Simulation summary

Q: What does PBEsol+D3(BJ) give for calcium orthostannate [Pbam] (-1.5% biaxial strain in the (010) plane)?
A: The cell volume per atom is 12.6 Å³ per atom.
In experiments on unstrained Ca2SnO4 (Pbam), the volume is 13.02 Å³/atom (diffraction).

Q: What does PBEsol give for epsilon-dititanium nitride [P4<sub>2</sub>/mnm] (+1.2% biaxial strain in the (100) plane)?
A: The cell volume per atom is 12.2 Å³ per atom.
As measured, unstrained Ti2N (P42/mnm) has a volume of 12.37 Å³/atom (diffraction).

Q: What does HSE06 give for cubic hafnium(IV) nitride [I-43d] (+2.4% uniaxial strain along [111])?
A: The cell volume per atom is 10.9 Å³ per atom.
In experiments on unstrained Hf3N4 (I-43d), the volume is 10.75 Å³/atom (diffraction).

Q: What does PBEsol give for Pd<sub>2</sub>Pt<sub>6</sub>Zr [Imm2]?
A: The cell volume per atom is 15.3 Å³ per atom.

Q: What does r2SCAN give for Sn<sub>2</sub>GeC<sub>5</sub> [Amm2]?
A: The cell volume per atom is 12.3 Å³ per atom.

Task: estimate the SevenNet-l3i5 (machine-learned potential) result for MnFeAl [I4mm] (remark: doubtful: it relaxed to a cell whose proportions differ from the given one's by over 8%).
Answer: cell volume per atom 12.1 Å³ per atom

Q: What does PET-OMat-S (machine-learned potential) give for ordered In<sub>0.8</sub>Ga<sub>0.2</sub>As<sub>0.2</sub>Sb<sub>0.8</sub> [Imm2]?
A: The cell volume per atom is 33.8 Å³ per atom.

Task: estimate the r²SCAN+D3(BJ) result for carbon monoxide [Pnma].
Answer: cell volume per atom 19.8 Å³ per atom

Q: What does PET-OMAD-S+D3(BJ) (machine-learned potential) give for ordered InSe<sub>0.5</sub>S<sub>0.5</sub> [P-6m2]?
A: The cell volume per atom is 26.1 Å³ per atom.

Q: What does PBEsol give for MgBeZn4S6 [Cm] (-1% uniaxial strain along [100])?
A: The cell volume per atom is 18.7 Å³ per atom.

Q: What does PBEsol give for delafossite YCuO2 [R-3m]?
A: The cell volume per atom is 15.0 Å³ per atom.

Q: What does PBEsol give for cotunnite HfO2 [Pnma]?
A: The cell volume per atom is 9.8 Å³ per atom.
In the lab, HfO2 (P21/c) shows a volume of 11.53 Å³/atom (diffraction).

Q: What does EAM (force field) give for Pt<sub>2</sub>PdFe<sub>9</sub> [P4/mmm] (-1.5% uniaxial strain along [001])?
A: The cell volume per atom is 12.2 Å³ per atom.

Q: What does PBEsol give for Be8HfSc3 [Fmmm]?
A: The cell volume per atom is 13.3 Å³ per atom.

Task: estimate the PBEsol result for Cd4OS3 [Pmn21] (-1.5% uniaxial strain along [100]).
Answer: cell volume per atom 22.3 Å³ per atom

Q: What does PBEsol give for Li<sub>7</sub>NbO<sub>6</sub> [R3] (+1% biaxial strain in the (11-20) plane)?
A: The cell volume per atom is 9.3 Å³ per atom.